trigonal Cu3Co4O7 (space group P3m1); r2SCAN+U; bulk modulus B 183 GPa
hexagonal Sc2(SeO3)3 (space group P63/m); r2SCAN+rVV10; bulk modulus B 26 GPa
LaFeO3 (space group Cmcm); r²SCAN; bulk modulus B 108 GPa [observed: LaFeO3 (Pnma): bulk modulus = 175 GPa (powder, 110 K, high-pressure neutron diffraction to 6.4 GPa)]
orthorhombic NiFe2O4 (space group Ima2); r2SCAN+U; bulk modulus B 190 GPa [observed: NiFe2O4 (Fd-3m): bulk modulus = 187.7 GPa (polycrystal, 298 K, adiabatic)]
Fe2TiO5 (space group C2/m); r2SCAN+U; bulk modulus B 100 GPa
ThVB4 (space group Cmmm); r²SCAN; bulk modulus B 210 GPa
rhombohedral Ti21W28C34 (space group R3); r²SCAN; bulk modulus B 302 GPa
ZnFeOCl3 (space group P21/c); r2SCAN+U+rVV10; bulk modulus B 14 GPa
hexagonal ScRhB (space group P-62m); r²SCAN; bulk modulus B 190 GPa
tetragonal KAl3Si (space group I4mm); r²SCAN; bulk modulus B 55 GPa
tetragonal TaAu2 (space group I4/mmm); r²SCAN; bulk modulus B 182 GPa
monoclinic Li2VMo3N6 (space group Cm); PBEsol; bulk modulus B 259 GPa
CuNi2O4 (space group P-1); r2SCAN+U+rVV10; bulk modulus B 128 GPa
trigonal Nb3CrFe3Co3Ge2 (space group P3m1); r²SCAN; bulk modulus B 141 GPa
tetragonal W4Tc (space group I4/m); revTPSS; bulk modulus B 329 GPa
triclinic Re3HSe4 (space group P-1); r2SCAN+rVV10; bulk modulus B 36 GPa
Co5Ni3 (space group Im-3m); r²SCAN; bulk modulus B 195 GPa
hexagonal Zr3O (space group P6322); r²SCAN; bulk modulus B 141 GPa
monoclinic NaLiRuNbO6 (space group Pc); r²SCAN; bulk modulus B 125 GPa
tetragonal VTcO4 (space group I41md); r2SCAN+U; bulk modulus B 254 GPa
YNb3O6 (space group P-62m); r²SCAN; bulk modulus B 173 GPa
cubic RbSbO3 (space group Pn-3); r²SCAN; bulk modulus B 94 GPa
tetragonal Li5Ba4B30 (space group P4/m); r²SCAN; bulk modulus B 147 GPa
Cr6Ga3CN2 (space group P63/mcm); r²SCAN; bulk modulus B 138 GPa